Calculated properties

## Cs2TaSBr5 [I4mm]
PET-OMAD-S (machine-learned potential) results
remark: without LO-TO splitting
highest optical phonon frequency at Γ: 460 cm^-1

## Co₃Si₂ [P4/mmm], on the lattice of Co3Al2
DFT (r2SCAN) results
remark: doubtful
spin polarization around the Fermi energy: -28.84 %

## TiVMo₂N₄ [P3m1]
RPA@r2SCAN results
formation energy from the elements: -0.86 eV atom⁻¹

## Hf₈GaN₄ [I4/m]
DFT (PBEsol) results
mean atomic volume: 15.1 A^3/atom

## CoNi₂In₃ [P3̄m1]
DFT (r2SCAN) results
net magnetization: 0.29 μB per atom

## La₂Ni₃ [Cmce]
DFT-LDA results
mean atomic volume: 17.9 A^3/atom
measured: volume = 19.68 Å³/atom (diffraction)

## Tl₄CdHgS₄ [P2/m]
WC results
harmonic average of the effective mass of holes over crystal directions: 1.016 mₑ

## Ir₈Li₃CuGe₄ [I4/mmm]
mBEEF results
remark: doubtful: it includes the strain energy of another functional's geometry
formation energy from the elements: -0.23 eV atom⁻¹

## Mg₃Pt₂Sn₂ [R3̄m]
rSCAN results
remark: doubtful: it includes the strain energy of another functional's geometry
formation energy from the elements: -0.59 eV atom⁻¹

## Au₆ZnGa [P6̄m2]
DFT (PBEsol) results
mean atomic volume: 16.6 A^3/atom

## Nb₃Cr₅ [Cmmm]
MGGAC results
density of states within about 0.2 eV of the Fermi energy: 0.667 states/eV per atom

## Ca5Mg4Al [P4/mmm]
hybrid DFT (HSE06) results
calculated band-gap energy: 0.00 eV

## Y₂PdZn [P4/mmm]
r2SCAN+rVV10 results
mean atomic volume: 21.7 A^3/atom

## ScHfIrCo [F4̄3m]
MS-PBEl results
remark: doubtful: it includes the strain energy of another functional's geometry
formation energy from the elements: -0.78 eV atom⁻¹

## AgCuS [Cmcm], -1% biaxial strain in the (001) plane
DFT (r2SCAN) results
mean atomic volume: 18.2 A^3/atom
measured: unstrained AgCuS (Cmcm): volume = 18.00 Å³/atom (diffraction)

## Fe₅Si [C2/m], spins ferromagnetic
r2SCAN+SOC results
density of states within about 0.2 eV of the Fermi energy: 0.535 states/eV per atom
largest on-site spin moment: 2.707 μB
largest absolute orbital contribution to an atom's magnetic moment: 0.058 μB